Simulation summary

crystal	symmetry	theory	volume per atom [Å3/atom]	measured
Br<sub>4</sub>C	I-42m, #121	r2SCAN+rVV10	29.1	Br4C (C2/c): volume = 31.88 Å³/atom (diffraction)
AlBO<sub>4</sub>Sr	Pnma, #62	r2SCAN	11.0	-
AgCl<sub>3</sub>Na<sub>2</sub>	P-3m1, #164	r2SCAN+rVV10	21.3	-
NbTaTi<sub>2</sub>	Cmmm, #65	r2SCAN	17.7	-
Ag<sub>7</sub>Li<sub>10</sub>Ti<sub>2</sub>	I4/mmm, #139	r2SCAN	16.2	-
PrRbSe<sub>2</sub>	R-3m, #166	PBE	33.9	volume = 32.34 Å³/atom (153 K, diffraction)
AgSn<sub>2</sub>Te<sub>4</sub>Tm	Cmmm, #65	r2SCAN	30.4	-
F<sub>6</sub>LiRu	R-3, #148	PBE	14.3	-
GdCmO3	P3m1	r2SCAN	14.6	-
Ba<sub>2</sub>Fe<sub>2</sub>O<sub>5</sub>	Amm2, #38	r2SCAN	14.7	-
AgAsY	P4/nmm, #129	r2SCAN	22.0	-
double perovskite Ba<sub>2</sub>O<sub>6</sub>TaTm	-	PBE	15.1	-